First-principles data

compound; space group; case; theory; result; experiment
cubic Tl2SnCl6 (thallium hexachlorostannate); Fm-3m; (110) face; r2SCAN meta-GGA; E_surf 0.10 J/m2; -
trigonal Cu2Pb4Se3S2; P-3m1; -; Meep, on r²SCAN with the gap of HSE06; "extinction ratio of the wire grid at 365 nm 48.5 dB; transmission of the wire grid at 365 nm 60 %"; -
tetragonal Ru2BaSb2; I4/mmm; -; r2SCAN meta-GGA; "shear modulus μ 35 GPa; tensile modulus 88 GPa"; -
rhombohedral TcZr8; R-3; spin-orbit: if heavy; linear response in r²SCAN; electron-phonon coupling strength 1.68; -
triclinic In4Rb9As7; P-1; -; r2SCAN meta-GGA; "crystallographic density Dx 4.10 g/cm^3; energy relative to the most stable decomposition products 25 meV per atom; atomisation energy per atom 2.39 eV per atom"; -
rhombohedral AgLiSe; R-3m; -; r²SCAN with spin-orbit coupling; E_inv (r2SCAN, negative for inverted bands) -0.19 eV; -
Rb6Sn2O7; P21; -; r2SCAN meta-GGA; "shear modulus μ 13 GPa; tensile modulus 34 GPa"; -
Pb5InTe4; I4/mmm; -; DFT (PBEsol); "minimum plasma energy ħω_p over all directions 3.88 eV; intraband plasma frequency maximised over crystal directions 5.16 eV; a-axis plasma energy ħω_p 3.88 eV; unscreened plasma frequency along b 3.88 eV; ħω_p,c 5.16 eV; square root of the Fermi-surface average of v_F² 8.28 10⁵ m/s"; -
orthorhombic MoSnO2F6; Amm2; -; r²SCAN+U+rVV10; magnetic moment per atom 0.00 μB/atom; -
cubic Ti8Sr7BaO24; Pm-3m; -; r²SCANh; "calculated band gap including spin-orbit coupling 3.08 eV; crystallographic density Dx 5.28 g/cm^3; energy relative to the most stable decomposition products 3 meV per atom"; -
LiYF4; I41/a; temperature: 300; Boltzmann equation in PET-MAD, on a structure that the potential relaxed and DFT didn't; "isotropic average of the lattice thermal conductivity κl at 300 K from MLP-based BTE calculations 5.69 W/m-K; κph at 300 K along the most thermally conductive direction, from the BTE using a machine learning potential (MLP) 6.53 W/m-K; phonon thermal conductivity κph in the direction where it is lowest, from the Boltzmann equation with an ML potential at 300 K 5.27 W/m-K; MLIP-based Boltzmann-transport lattice thermal conductivity anisotropy (highest/lowest direction) at 300 K 1.24; average isotopically pure lattice thermal conductivity at 300 K (BTE, machine-learning potential) 5.71 W/m-K; mean relative phonon linewidth at 300 K (BTE, machine-learning potential) 2.11 %"; thermal conductivity = 6 W/(m K) (laser rod material)
RbB4N4; P-6m2; -; r²SCAN+rVV10, from the optical spectrum; free-carrier plasma frequency ωp 2.41 eV; -
rhombohedral NaVO3 (sodium metavanadate); R-3; -; DD-r²SCANH; calculated Eg 4.86 eV; NaVO3 (C2/c): band gap = 3.1 eV (powder, 295 K, diffuse reflectance)
cubic YLi3N2; Ia-3; temperature: 300; Boltzmann equation in PET-MAD, on a structure that the potential relaxed and DFT didn't; "wave-like tunneling fraction of κL at 300 K from the Boltzmann transport equation with a machine learning potential 20.39 %; 4-phonon scattering normalised by total scattering for heat-transporting modes at 300 K (phonon Boltzmann equation, MLFF) 4.1 %; phonon MFP at 50% of cumulative κL at 300 K from the Boltzmann transport equation with an MLIP 30.2 nm; a-axis lattice thermal conductivity at 300 K (BTE, machine-learned potential) 3.61 W/m-K; MLIP-based phonon thermal conductivity in the b direction at 300 K from Boltzmann transport theory 3.61 W/m-K; c-axis lattice thermal conductivity at 300 K from the Boltzmann transport equation with a machine-learned potential 3.61 W/m-K"; -
CuBO2; I-4m2; -; r2SCAN meta-GGA; magnetic moment per atom 0.00 μB/atom; -
hexagonal W2Sn3O9 (10-10); P63/m; -; r2SCAN meta-GGA; E_surf 0.34 J/m2; -
cubic AuRuMgSc; F-43m; -; DFT (PBEsol); compression modulus 129 GPa; -
monoclinic SnCs5As2P; P21/c; -; r²SCAN+rVV10; max. principal κL (300 K, BTE, r2SCAN) 0.35 W/m-K; -
triclinic Bi8SiF6; P1; -; r2SCAN meta-GGA; atomic volume 25.5 Å³/atom; -
SrPd3O4; Pm-3n; -; HSE06 hybrid DFT; ΔEf -1.19 eV per atom; -
Hf3CN; R3m; (0001) surface; DFT (PBEsol); E_surf 2.18 J/m2; -
GeOsS; P212121; -; r²SCAN+rVV10; magnetic moment per atom 0.00 μB/atom; -
rhombohedral MoVKO6; R3m; -; r²SCAN+rVV10; "crystallographic density Dx 4.08 g/cm^3; energy relative to the most stable decomposition products 89 meV per atom; atomisation energy per atom 5.51 eV per atom"; -
orthorhombic Mo2Nb2O11; Cmm2; -; r²SCAN+U; atomic volume 14.2 Å³/atom; -